Calculated properties

| Crystal | Symmetry | System | Method | Remark | Result | expt. |
|---|---|---|---|---|---|---|
| T′-neodymium copper oxide | - | - | HSEsol | in its own antiferromagnetic order; 4f moments left out | net magnetization 0.00 μ_B/atom | - |
| L10 RhTi | - | - | rev-vdW-DF2 | - | volume per atom 14.7 Å^3/atom | volume = 14.95 Å³/atom (diffraction) |
| CuHgSe$_{2}$O$_{6}$ | P2$_{1}$/c, monoclinic | - | GGA-PBEsol | - | cell parameter a 7.563 Å; cell parameter along the b axis 10.557 Å; cell length c 7.389 Å; lattice parameter β 94.47 degrees | - |
| rock-salt baria | - | - | r2SCAN+D3 | - | volume per atom 21.1 Å^3/atom | - |
| NaLiHSiB3O8 | P21/c | - | MS2 | - | E$_{form}$ -2.38 eV atom⁻¹ | - |
| BiPS4 | Ibca | - | r2SCAN+rVV10 | - | cell parameter a 11.058 Å; cell parameter along the b axis 10.600 Å; cell length c 19.535 Å | a = 10.601, b = 11.112, c = 19.661 Å (diffraction, on the paper's own axes) |
| YGa2 | P6/mmm | - | GGA-PBE | - | E$_{form}$ -0.66 eV atom⁻¹ | formation enthalpy = -204.3 kJ/mol, or -0.7058 eV/atom (powder, high-temperature direct synthesis calorimetry) |
| LaB4 | P4/mbm | - | PBE0 | - | cell parameter a 7.293 Å; cell length c 4.170 Å | a = 7.323, c = 4.181 Å (tetragonal) |
| V$_{2}$CAs | P6$_{3}$/mmc, hexagonal | - | optB88-vdW | - | P-wave velocity 7.34 km s⁻¹; v$_{T}$ 4.19 km s⁻¹; θ$_{Debye}$ 601 K | Debye temperature = 444 K (211 MAX phase, calorimetric) |
| SmBiW2O9 | Pnma | - | BLYP | - | volume per atom 15.2 Å^3/atom | volume = 14.09 Å³/atom (293 K, diffraction) |
| Co3O4 | Fd-3m | - | PBEsol+U, on the crystal relaxed again in that, with a U of 3.32 eV on Co | - | highest zone-center phonon frequency with LO-TO splitting 699 cm⁻¹ | - |
| orthorhombic germanium(II) sulfide | Pnma, orthorhombic | based on the r²SCAN-rVV10 crystal structure | G0W0 from PBE | - | calculated smallest direct gap 1.68 eV | smallest direct gap = 1.6 eV (single crystal, room-temperature absorption) |
| Co3S4 | Fd-3m | - | HSE | - | cell parameter a 9.554 Å | a = 9.401 Å (linnaeite, spinel type, 298 K, X-ray diffraction) |
| LaCuOTe | P4/nmm | on the r2SCAN structure | B3LYP | - | calculated smallest direct gap 2.65 eV | band gap = 2.3 eV (ZrCuSiAs type) |
| MnP-type NiSi | Pnma | - | HSE | - | bulk modulus B$_{0}$ 185 GPa | bulk modulus = 165 GPa (powder, 300 K, synchrotron X-ray diffraction in a diamond anvil cell) |
| nickel(II) chromite | Fd$\bar{3}$m, cubic | - | revPBE | - | spin magnetic moment of Ni 1.31 Bohr magnetons; spin magnetic moment of Cr 2.34 Bohr magnetons | NiCr2O4 (Fddd): ordered moment = 1.83 μB (for Ni, 2 K, neutron powder diffraction), ordered moment = 1.49 μB (for Cr, 2 K, neutron powder diffraction) |
| tetragonal CsPb2Br5 | I4/mcm | - | PBE+D3 | - | bulk modulus B$_{0}$ 16 GPa | bulk modulus = 11.5 GPa (tetragonal layered, high-pressure diffraction) |
| spinel manganese thiochromite | - | - | OFR2 | - | volume per atom 17.7 Å^3/atom | volume = 18.45 Å³/atom (diffraction) |
| aluminium nitride | - | - | GGA-PBE | - | cell parameter a 3.130 Å; cell length c 5.018 Å | a = 3.112, c = 4.981 Å (wurtzite) |
| lawrencite (iron dichloride) | - | - | rVV10 | in its own antiferromagnetic order | net magnetization 0.00 μ_B/atom | saturation moment per atom = 1.467 μB (single crystal, in a saturating field, 4.2 K, saturation magnetisation above the metamagnetic transition) |
| cubic vanadium(III) nitride | - | - | HSEsol | - | calculated bandgap 1.04 eV | band gap = 0 eV (NaCl type, a metal, no gap) |
| zabuyelite (Li2CO3) | C2/c | - | RPBE | of the electrons alone, at long wavelengths | refraction index 1.52; Δn 0.160 | refractive index = 1.43 (monoclinic, at 589 nm, lower of two listed values) |
| sodium nitrite | Imm2, orthorhombic | - | GGA-PBEsol | - | isotropic shear modulus 11.6 GPa; effective isotropic Young modulus Y 30.3 GPa; isotropic Poisson ratio ν 0.306; C$_{11}$ 30.7 GPa; C$_{12}$ 19.1 GPa; C$_{13}$ 11.2 GPa | - |
| In$_{3}$Ce | Pm$\bar{3}$m, cubic | - | PET-OMATPES (a learned potential that was trained on r2SCAN), at its own relaxed structure and not DFT's | - | E$_{form}$ -0.55 eV atom⁻¹ | formation enthalpy = -0.5191 eV/atom (AuCu3 type, 298 K, DTA) |